## LiTiCoSn [F-43m], lattice parameters set to LiTiRhSn values
DD-r2SCANH results
calculated Eg^dir: 1.648 eV
maximum local spin moment: 0.001 μB

## Rh4NiCu [P3m1], uniaxially strained by -1.6% along [0001]
DFT-PBEsol results
net magnetic moment μ: 0.24 μ_B/atom

## Cu2Ag [P63/mmc]
PET-OMAD-S (machine-learned potential) results
cell volume per atom: 13.4 Å³/atom

## MoAu2 [Immm]
WC results
DOS within ~0.2 eV of EF: 1.272 states/eV per atom
mean Fermi velocity ⟨vF⟩: 2.636 10⁵ m/s

## Ta4RhNi [I422], lattice parameters set to Ta4RhSn values
DFT-r2SCAN results
incompressibility: 141 GPa

## Ba6Bi3N2 [I4/mmm], +1% uniaxial strain along [110]
DFT-PBEsol results
cell volume per atom: 36.1 Å³/atom

## ScTa5 [Cmmm], at a pressure of 1 GPa
DFT-r2SCAN results
cell volume per atom: 18.6 Å³/atom

## GaBr2 [C2/m], at a pressure of 6 GPa
evGW0@PBEsol results
calculated electronic band gap: 4.24 eV

## Mg2Ga2S5 [P-3m1], (0001) biaxial strain, ε = -2%
HSE06+D3 results
ε⊥ (normal to the (0001) plane): 1.067 %

## Au5Zn3 [P4/mmm], at a pressure of 10 GPa
optPBE-vdW results
DOS within ~0.2 eV of EF: 0.241 states/eV per atom

## NiCu [Pm-3m], lattice parameters set to IrCu values
DFT-PBEsol results
DOS within ~0.2 eV of EF: 1.818 states/eV per atom
mean Fermi velocity ⟨vF⟩: 1.677 10⁵ m/s
spin polarisation near the Fermi level: -50.49 %
maximum local spin moment: 0.207 μB

## W3C2 [Cmcm]
HISS results
minimum optical phonon frequency ω_min at the Γ point (imaginary modes negative): -29.83 cm^-1

## FeV2Si2 [P4/mbm]
DFT-PBEsol results
density: 5.784 g/cm^3
nearest-neighbor distance averaged over all atoms: 2.349 Å
unit-cell edge length a: 5.999 Å
cell length c: 3.412 Å
average of the 15 shortest interatomic distances from the V site: 2.767 Å

## SrCd2Bi2 [P-3m1]
DFT-PBEsol results
incompressibility: 38 GPa

## Hf2ZrNi4As4 [I-42m]
DFT-r2SCAN results
formation energy per atom: -0.79 eV/atom

## ScGe2 [Cmcm], +2.25% shear strain between [100] and [001]
HISS results
DOS within ~0.2 eV of EF: 0.305 states/eV per atom
E_strain: 2.502 meV per atom
shearing stress (τ): 1.985 GPa

## KBiZr2O6 [R3]
DSH results
photon energy at which the absorption coefficient reaches 10 μm⁻¹: 6.152 eV
reflectivity R(λ = 589 nm): 11.89 %
589 nm refractive index: 2.053
k (589 nm): 0.000
193 nm refractive index: 2.885
k (193 nm): 0.535

## Al3B3N3SbP2 [P31m], (0001) biaxial strain, ε = -0.75%
DFT-HSE06 results
calculated Eg^dir: 1.357 eV
median optical excitation energy: 6.741 eV
E_strain: 1.886 meV per atom
direction-averaged in-plane stress σip (positive for tension): -3.268 GPa

## ZrTi6C2N5 [Cm]
PET-OMat-S (machine-learned potential) results
Hill shear modulus: 165.3 GPa
E_VRH: 406.7 GPa
νH: 0.230
longitudinal wave velocity of the polycrystalline aggregate: 9.270 km s⁻¹
isotropic aggregate VS: 5.489 km s⁻¹
elastic Debye temperature θD: 834.2 K

## ZrNbMo2N4 [P-3m1]
DFT-PBEsol results
calculated electronic band gap: 0.00 eV

## Mn4Co3Ni [I4/mmm]
MACE-MPA-0 (machine-learned potential) results
formation energy per atom: -0.05 eV/atom

## NaBaAgHfS4 [P-421m]
DFT-HSE06 results
calculated electronic band gap: 2.83 eV

## CoPt2Pd2 [I4/mmm]
DFT-PBEsol results
orbital moment m_orb of the most strongly magnetic element: 0.058 μB
νH: 0.330
longitudinal wave velocity of the polycrystalline aggregate: 4.784 km s⁻¹
isotropic aggregate VS: 2.413 km s⁻¹
elastic Debye temperature θD: 334.3 K

## BaAuZn2Ge [I4mm]
r2SCAN+rVV10 results
remark: doubtful: it includes the strain energy of another functional's geometry
formation energy per atom: -0.51 eV/atom

## HfTaSnTe6 [P3m1]
SCAN results
DOS within ~0.2 eV of EF: 0.455 states/eV per atom

## orthorhombic SiP [Cmc21]
r2SCAN+D3(BJ) results
unit-cell edge length a: 3.512 Å
lattice parameter b: 20.44 Å
cell length c: 13.68 Å
density: 2.397 g/cm^3
nearest-neighbor distance averaged over all atoms: 2.256 Å
experiment: a = 3.526, b = 20.563, c = 13.666 Å (single crystal, 293 K, single-crystal X-ray diffraction, on the paper's own axes), density 2.4 g/cm³ (powder)

## GdPdGa [P-62m]
MACE-MPA-0 (machine-learned potential) results
remark: without LO-TO splitting
ω_max(Γ): 159 cm^-1

## V5Se4 [I4/m], (001) biaxial strain, ε = +2.25%
PET-MAD-S 1.6 (machine-learned potential) results
E_strain: 10.22 meV per atom
direction-averaged in-plane stress σip (positive for tension): 4.514 GPa

## Sc2PdSi2 [C2/m]
optB86b-vdW results
remark: doubtful: the average over energy may be far from the value at the Fermi level itself, and can even change the other way
DOS within ~0.2 eV of EF: 0.725 states/eV per atom

## ZnInSiN3 [Cc]
DFT-HSE06 results
average of the 4 shortest interatomic distances from the Si site: 1.753 Å

## Ti2W5 [C2/m]
MACE-MPA-0 (machine-learned potential) results
Hill shear modulus: 101.0 GPa
E_VRH: 267.1 GPa
νH: 0.321
longitudinal wave velocity of the polycrystalline aggregate: 5.070 km s⁻¹
isotropic aggregate VS: 2.601 km s⁻¹
elastic Debye temperature θD: 343.4 K

## Ti2Si [I4/mcm], on the lattice of Ti2Ge
DFT-HSE06 results
calculated electronic band gap: 0.00 eV